| compound | space group | case | measured | functional | result |
|---|---|---|---|---|---|
| CaLaMn2O6 | P21/m | - | - | r2SCAN+U | mean atoms-in-molecules (AIM) basin volume for Ca 11.7 Å^3; mean atoms-in-molecules (AIM) basin volume for La 16.7 Å^3; mean atoms-in-molecules (AIM) basin volume for Mn 6.9 Å^3; mean atoms-in-molecules (AIM) basin volume for O 11.7 Å^3 |
| Sr$_2$RhPtIn$_4$ | Amm2 | - | - | r2SCAN | optical absorption per unit volume of a small spherical particle in water between 400 and 700 nm 20 μm²/μm³; optical absorption per unit volume of a small spherical particle in water between 700 and 1350 nm 6.4 μm²/μm³ |
| BaSrCuGeSi$_2$ | Fmmm | - | - | r2SCAN | magnitude of C$_Q$(Sr) 10.9 MHz; highest Sr NQR frequency 1.81 MHz; electric field gradient (EFG) V$_{zz}$ at copper nuclei 5.97 ×10²¹ V/m²; Cu-site field-gradient asymmetry parameter 0.41; magnitude of C$_Q$(Cu) 31.7 MHz; highest Cu NQR frequency 16.3 MHz |
| Li2AuIn | F-43m | 197Au Mössbauer spectrum | - | r2SCAN | Au quadrupole splitting 0.00 mm/s |
| Ca3UP4 (calcium uranium phosphide) | P2/c, #13 | - | - | r2SCAN shifted to the HSE06 gap + spin-orbit coupling | long-wavelength refractive index 3.28; high-frequency dielectric constant 10.8; n at 589 nm 3.74; static electronic birefringence 0.285; birefringence at 589 nm 0.272; optical absorption edge at 1 μm⁻¹ (direct transitions only) 1.46 eV |
| Mn3V3Se8 | R-3m | - | - | r2SCAN + spin-orbit coupling | magnetic anisotropy constant K 0.36 MJ/m³; E$_{MAE}$ 0.11 meV per magnetic atom; magnetocrystalline anisotropy field μ₀H_A 1.2 T; magnetic hardness parameter √(K/(μ₀M_s²)) 0.89; theoretical maximum energy product 115 kJ/m³; spin magnetisation 0.76 T |
| Ca$_2$RhAu$_3$Ge$_4$ | P-4m2 | - | - | r2SCAN | D(E$_F$) 0.51 per eV per atom |
| MnNiZnGa | F-43m | - | - | r2SCAN | calculated band-gap energy 0.00 eV |
| Nb$_2$MoO$_6$ | C2/m | - | - | r2SCAN+U shifted to the HSE06 gap | calculated absorption threshold measured from the band-gap energy 0.11 eV; optical absorption edge at 10 μm⁻¹ (direct transitions only) 0.92 eV; direct absorption coefficient at 589 nm 14 per μm; ideal solar cell efficiency for a 0.5 μm thick absorber with direct absorption only 20.7 % |
| Ba2YbTaO6 | Fm-3m | - | - | HSE06 | calculated band-gap energy 4.91 eV |
| TiNi$_6$Ge | P4/mmm | - | - | r2SCAN | L* 85; color coordinate a* 3; CIELAB b* 2; metric chroma C*$_{ab}$ 4 |
| HfTi$_2$Ni$_3$PdAs$_4$ | Pm | - | - | r2SCAN | N(E$_F$) with SOC 0.17 per eV per atom |
| Ca$_2$YWO$_6$ | P2$_1$/c | - | - | r2SCAN+U | VBM offset between the two spin channels 2.52 eV; opposite-spin CBM relative to the overall CBM 0.40 eV |
| Tl$_2$(PF$_6$)Cl | R-3m | - | - | r2SCAN | Tl 6s electron count per atom (filled states) 1.9; thallium 6s band centre (filled states only, valence band top at zero) -2.81 eV; Tl 6p electron count per atom (filled states) 0.4; thallium 6p band centre (filled states only, valence band top at zero) -2.71 eV; P 3p electron count per atom (filled states) 0.8; phosphorus 3p band centre (filled states only, valence band top at zero) -7.80 eV |
| Ba$_2$Mg$_3$Ga | R-3m | - | - | r2SCAN | reflectivity at 450 nm 51 %; reflectivity at 550 nm 59 %; reflectivity at 633 nm 61 %; reflectivity at 650 nm 61 % |
| AgCO$_2$ | P2$_1$/c | - | - | r2SCAN + spin-orbit coupling | magnitude of the valence-band spin splitting 0.00 meV; coefficient α of the SOC-induced valence-band spin splitting 0.00 eV Å; magnitude of the conduction-band spin splitting 0.00 meV; SOC-induced spin-splitting parameter α (conduction band) 0.00 eV Å |
| YPtAu | Cmcm | - | - | r2SCAN | mean atoms-in-molecules (AIM) basin volume for Y 14.3 Å^3; mean atoms-in-molecules (AIM) basin volume for Pt 24.2 Å^3; mean atoms-in-molecules (AIM) basin volume for Au 23.8 Å^3 |
| Zr5Mn4Fe | P4/mmm | - | - | r2SCAN | calculated band-gap energy 0.00 eV |
| Sr$_2$CaS$_3$ | P-3m1 | - | - | r2SCAN+rVV10 | formation energy -2.48 eV per atom |
| Pb$_3$MgNb$_2$O$_9$ | Cm | - | Pb3MgNb2O9 (alloy, Pm-3m): band gap = 3.41 eV (spectroscopic ellipsometry) | r2SCAN + spin-orbit coupling | r2SCAN+SOC band gap 2.64 eV |
| K$_2$NpGeTe$_4$ | P2/m | Np-237 Moessbauer spectrometry | - | r2SCAN+rVV10 | Np isomer shift relative to NpAl$_2$ 4 mm/s |
| La3Ag4P4O2 | I4/mmm | - | - | r2SCAN | K$_0$ 82 GPa |
| Rb2SrAs2O7 | C2/c | - | - | r2SCAN | splitting of the top two valence bands 0.00 eV |
| Ba2YO3Br | P4/nmm | - | - | HSE06 | calculated band-gap energy 4.96 eV |